{"compound": "Ta2NbZrSi2", "space_group": "#38", "system": "at 6 GPa", "method": "DFT (r2SCAN)", "lattice constant a [Å]": 4.551, "unit-cell parameter b [Å]": 3.572, "length of lattice vector c [Å]": 12.25, "ρ_calc [g/cm³]": 10.05, "average nearest-neighbour interatomic distance [Å]": 2.581, "mean distance between the niobium site and the 12 closest atoms [Å]": 2.919}
{"compound": "Al4Cu3Ag3La2", "space_group": "#38", "method": "DFT-PBE", "lattice constant a [Å]": 8.725, "unit-cell parameter b [Å]": 5.456, "length of lattice vector c [Å]": 9.535, "ρ_calc [g/cm³]": 6.584, "average nearest-neighbour interatomic distance [Å]": 2.724}
{"compound": "PbGeBiAs", "space_group": "#160", "method": "rev-vdW-DF2", "lattice constant a [Å]": 3.668, "length of lattice vector c [Å]": 29.88, "ρ_calc [g/cm³]": 8.065, "average nearest-neighbour interatomic distance [Å]": 2.678, "min. Ge–1NN distance [Å]": 2.448, "maximum first-shell bond length around germanium [Å]": 2.448}
{"compound": "TiZrO4", "space_group": "#7", "system": "-1.2% biaxial strain parallel to (010)", "measured": "unstrained TiZrO4 (orthorhombic, Pbcn): density = 5.15 g/cm³ (theoretical density from unit cell)", "method": "DFT (LDA)", "lattice constant a [Å]": 4.853, "unit-cell parameter b [Å]": 4.980, "length of lattice vector c [Å]": 5.229, "ρ_calc [g/cm³]": 5.371, "average nearest-neighbour interatomic distance [Å]": 1.894, "min. Zr–1NN distance [Å]": 2.038}
{"compound": "AlCl3", "space_group": "#12", "system": "-2.25% biaxial strain parallel to (001)", "measured": "AlCl3 (C2/m): a = 5.914, b = 10.234, c = 6.148 Å (diffraction structure refinement, on the paper's own axes); unstrained AlCl3 (C2/m): density = 2.44 g/cm³ (288 to 298 K)", "method": "PBE+D3(BJ)", "lattice constant a [Å]": 5.802, "unit-cell parameter b [Å]": 10.04, "length of lattice vector c [Å]": 6.202, "ρ_calc [g/cm³]": 2.575, "average nearest-neighbour interatomic distance [Å]": 2.314, "min. Cl–1NN distance [Å]": 2.313}
{"compound": "BaCl2", "space_group": "#189", "system": "-0.5% [11-20] uniaxial strain", "measured": "unstrained BaCl2 (Pnma): density = 3917 kg/m³; unstrained BaCl2 (hexagonal, P-62m): a = 8.113, c = 4.675 Å", "method": "DFT-PBEsol", "lattice constant a [Å]": 7.980, "length of lattice vector c [Å]": 4.589, "ρ_calc [g/cm³]": 4.114, "average nearest-neighbour interatomic distance [Å]": 3.103, "min. Ba–1NN distance [Å]": 3.008, "maximum first-shell bond length around barium [Å]": 3.332}
{"compound": "CoRhLu2C2", "space_group": "#47", "system": "-1.5% biaxial strain parallel to (100)", "method": "DFT-PBEsol", "lattice constant a [Å]": 3.575, "unit-cell parameter b [Å]": 3.715, "length of lattice vector c [Å]": 6.339, "ρ_calc [g/cm³]": 10.57, "average nearest-neighbour interatomic distance [Å]": 2.018, "min. Lu–1NN distance [Å]": 2.409}
{"compound": "Ni7Lu4Ge6", "space_group": "#229", "method": "DFT-PBE", "lattice constant a [Å]": 8.082}
{"compound": "rock-salt TiN", "space_group": "Fm-3m", "measured": "a = 4.242 Å (X-ray diffraction), density = 5.43 g/cm³ (theoretical (fully dense) value)", "method": "DFT-PBE", "lattice constant a [Å]": 4.251, "ρ_calc [g/cm³]": 5.349, "average nearest-neighbour interatomic distance [Å]": 2.126, "min. N–1NN distance [Å]": 2.126, "maximum first-shell bond length around nitrogen [Å]": 2.126}
{"compound": "Zn2HgCd5Se8", "space_group": "#156", "system": "-1% [0001] uniaxial strain", "method": "DFT-PBE", "lattice constant a [Å]": 4.316, "length of lattice vector c [Å]": 28.05, "ρ_calc [g/cm³]": 5.598, "average nearest-neighbour interatomic distance [Å]": 2.614, "min. Cd–1NN distance [Å]": 2.659, "maximum first-shell bond length around cadmium [Å]": 2.679}
{"compound": "CuPt-ordered GaInAs2", "method": "DFT-PBE", "lattice constant a [Å]": 4.221, "length of lattice vector c [Å]": 20.73, "ρ_calc [g/cm³]": 5.208, "average nearest-neighbour interatomic distance [Å]": 2.537, "min. Ga–1NN distance [Å]": 2.484, "maximum first-shell bond length around gallium [Å]": 2.556}
{"compound": "TiYO3", "space_group": "#167", "method": "DFT-PBE", "lattice constant a [Å]": 5.586, "length of lattice vector c [Å]": 13.05, "ρ_calc [g/cm³]": 5.220, "average nearest-neighbour interatomic distance [Å]": 2.066, "shortest interatomic distance involving Ti [Å]": 2.029}
{"compound": "Mn6DyTm5Si6", "space_group": "#44", "method": "DFT-PBE", "lattice constant a [Å]": 4.118, "unit-cell parameter b [Å]": 20.64, "length of lattice vector c [Å]": 7.518}
{"compound": "V2NbTaO10", "space_group": "#38", "method": "DFT-PBE", "lattice constant a [Å]": 6.964, "unit-cell parameter b [Å]": 6.990, "length of lattice vector c [Å]": 9.132, "ρ_calc [g/cm³]": 4.002, "average nearest-neighbour interatomic distance [Å]": 1.778, "min. O–1NN distance [Å]": 1.710}
{"compound": "Pt2SnTaTe8", "space_group": "#10", "system": "+0.75% biaxial strain parallel to (001)", "method": "r2SCAN+D3(BJ)", "lattice constant a [Å]": 5.944, "unit-cell parameter b [Å]": 8.266, "length of lattice vector c [Å]": 6.868, "ρ_calc [g/cm³]": 8.418, "average nearest-neighbour interatomic distance [Å]": 2.754, "min. Sn–1NN distance [Å]": 2.935}
{"compound": "Al6Ru2Rh", "space_group": "#12", "system": "at 15 GPa", "method": "DFT-PBE", "lattice constant a [Å]": 8.028, "unit-cell parameter b [Å]": 5.753, "length of lattice vector c [Å]": 6.411, "ρ_calc [g/cm³]": 5.584, "average nearest-neighbour interatomic distance [Å]": 2.455, "mean distance between the ruthenium site and the 10 closest atoms [Å]": 2.531}
{"compound": "PbMgO2", "space_group": "#129", "system": "+0.8% [001] uniaxial strain", "method": "DFT-PBEsol", "lattice constant a [Å]": 3.977, "length of lattice vector c [Å]": 9.176, "ρ_calc [g/cm³]": 6.028, "average nearest-neighbour interatomic distance [Å]": 2.155, "min. Mg–1NN distance [Å]": 1.990, "maximum first-shell bond length around magnesium [Å]": 1.990}
{"compound": "WTiO5", "space_group": "#38", "system": "-1.2% biaxial strain parallel to (001)", "method": "DFT-PBEsol", "lattice constant a [Å]": 3.715, "unit-cell parameter b [Å]": 3.756, "length of lattice vector c [Å]": 12.78, "ρ_calc [g/cm³]": 5.803, "average nearest-neighbour interatomic distance [Å]": 1.867, "min. O–1NN distance [Å]": 1.807}
{"compound": "BeZrSi", "space_group": "#194", "system": "-1% biaxial strain parallel to (11-20)", "measured": "unstrained BeZrSi (filled NiAs type, P63/mmc): a = 3.71, c = 7.19 Å (X-ray diffraction), density = 4.95 g/cm³ (X-ray diffraction)", "method": "DFT-PBEsol", "lattice constant a [Å]": 3.689, "length of lattice vector c [Å]": 7.081, "ρ_calc [g/cm³]": 5.071, "average nearest-neighbour interatomic distance [Å]": 2.340, "min. Zr–1NN distance [Å]": 2.755, "maximum first-shell bond length around zirconium [Å]": 2.785}
{"compound": "NiFeB2", "space_group": "#31", "system": "-1% biaxial strain parallel to (001)", "method": "DFT (LDA)", "lattice constant a [Å]": 3.022, "unit-cell parameter b [Å]": 5.002, "length of lattice vector c [Å]": 3.936, "ρ_calc [g/cm³]": 7.598, "average nearest-neighbour interatomic distance [Å]": 1.942, "min. B–1NN distance [Å]": 1.832}
{"compound": "Ta3HfSi4", "space_group": "#51", "system": "at 3 GPa", "method": "DFT (LDA)", "lattice constant a [Å]": 3.537, "unit-cell parameter b [Å]": 7.503, "length of lattice vector c [Å]": 9.251, "ρ_calc [g/cm³]": 11.28, "average nearest-neighbour interatomic distance [Å]": 2.573, "min. Hf–1NN distance [Å]": 2.614}
{"compound": "NbTaHfC3", "space_group": "#156", "method": "DFT-PBE", "lattice constant a [Å]": 3.206, "length of lattice vector c [Å]": 7.848, "ρ_calc [g/cm³]": 11.61, "average nearest-neighbour interatomic distance [Å]": 2.254, "min. C–1NN distance [Å]": 2.232, "maximum first-shell bond length around carbon [Å]": 2.311}
{"compound": "Hf2Sr2SiCl5", "space_group": "#71", "method": "DFT-PBEsol", "lattice constant a [Å]": 3.895, "unit-cell parameter b [Å]": 7.536, "length of lattice vector c [Å]": 16.02, "ρ_calc [g/cm³]": 5.209, "average nearest-neighbour interatomic distance [Å]": 2.665, "min. Si–1NN distance [Å]": 2.536}
{"compound": "CdPbSeTe", "space_group": "#156", "method": "DFT-PBEsol", "lattice constant a [Å]": 4.353, "length of lattice vector c [Å]": 8.613, "ρ_calc [g/cm³]": 6.183, "average nearest-neighbour interatomic distance [Å]": 2.797}